According to PET-OMAD-S (machine-learned potential), Zr5VC2N4 (P-6m2) has a formation energy of -1.35 eV/atom.
At the HSE06 level, orthorhombic TiNbWRu (Pmmm) (remark: doubtful: it includes the strain energy of another functional's geometry) shows a formation energy of -0.37 eV/atom.
According to SevenNet-0 (machine-learned potential), monoclinic VTaC (P2_1/m) has a formation energy of -0.46 eV/atom.
According to PBEsol, rhombohedral GaGeSb (R-3m) has a formation energy of 0.00 eV/atom.
According to PET-OMat-S (machine-learned potential), cubic CoRu7 (Fm-3m) has a formation energy of 0.16 eV/atom.
At the r2SCAN level, rhombohedral CsIrS2 (R-3m) shows a formation energy of -0.81 eV/atom.
At the LDA level, rhombohedral GeSn2S6 (R-3) (remark: doubtful: it includes the strain energy of another functional's geometry) shows a formation energy of -0.46 eV/atom.
At the HSE06 level, trigonal GaAlAsSb (P3m1) (remark: doubtful: it includes the strain energy of another functional's geometry) shows a formation energy of -0.38 eV/atom.
According to HSE06+D3(BJ), rhombohedral ScAs3Se6 (R3m) has a formation energy of -0.56 eV/atom.
According to r2SCAN, tetragonal BaSi2 (I4_1/amd) has a formation energy of -0.39 eV/atom. Measurements on BaSi2 (Pnma) find a formation enthalpy of -36.6 kcal/mol (298 K).
According to PBEsol, trigonal NaAlS2 (P-3m1) has a formation energy of -1.23 eV/atom.
According to r2SCAN+D3(BJ), Ca3Zn3S5Se (P3m1) (remark: doubtful: it includes the strain energy of another functional's geometry) has a formation energy of -1.49 eV/atom.
According to HSE06, tetragonal Ti8CuRuRh2 (I4/mmm) has a formation energy of -0.56 eV/atom.
According to PET-OMAD-S (machine-learned potential), hexagonal Rb2Ag2SeTe (P-6m2) has a formation energy of -0.61 eV/atom.
At the optB88-vdW level, B2 PtAl (Pm-3m) shows a formation energy of -0.91 eV/atom. In the lab, PtAl (P213) shows a formation enthalpy of -199.9 kJ/mol (quoted from the de Boer and Pretorius compilations).
At the MS-B86bl level, monoclinic Nb2V2CN3 (Pm) (remark: doubtful: it includes the strain energy of another functional's geometry) shows a formation energy of -0.77 eV/atom.
According to PBEsol, rhombohedral SrCAs2 (R-3m) has a formation energy of 0.27 eV/atom.
At the SG4 level, tetragonal MgZr2Zn (P4/mmm) shows a formation energy of -0.07 eV/atom.
According to PET-MAD-S 1.6 (machine-learned potential), tetragonal In2AgZn (P4mm) has a formation energy of 0.03 eV/atom.
According to PET-MAD-S 1.6+D3(BJ) (machine-learned potential), rhombohedral Li2CaMgBr6 (R3) has a formation energy of -2.07 eV/atom.
At the r2SCAN level, hexagonal YAu2Al3 (P6/mmm) shows a formation energy of -0.66 eV/atom.
According to HSE06, monoclinic Y2TaNbSe8 (C2) has a formation energy of -1.26 eV/atom.
According to PBEsol, monoclinic Rb2SBr4I2 (C2/m) has a formation energy of -0.93 eV/atom.
At the rVV10 level, tetragonal Ti2Cu3Ga (P4/mmm) shows a formation energy of -0.08 eV/atom.
According to optB86b-vdW, ZrTa2Nb3 (P4/mmm) has a formation energy of 0.03 eV/atom.
According to optPBE-vdW, orthorhombic CaAuSi (Pmma) (remark: doubtful: it includes the strain energy of another functional's geometry) has a formation energy of -0.61 eV/atom.
At the r2SCAN level, rhombohedral RbMgAs3O6 (R3) shows a formation energy of -1.65 eV/atom.
At the PBEsol level, orthorhombic Li2ZnI4 (Cmmm) shows a formation energy of -1.07 eV/atom.
According to mBEEF, Mg2HgZnSe4 (I-42m) has a formation energy of -0.94 eV/atom.
According to PET-OMat-S (machine-learned potential), rhombohedral Nb4Ru (R-3m) has a formation energy of -0.15 eV/atom.
According to LAK, rhombohedral In3Al2PAs4 (R3m) (remark: doubtful: it includes the strain energy of another functional's geometry) has a formation energy of -0.47 eV/atom.
At the r2SCAN level, trigonal Li3AlGa2O6 (P-31m) shows a formation energy of -2.41 eV/atom.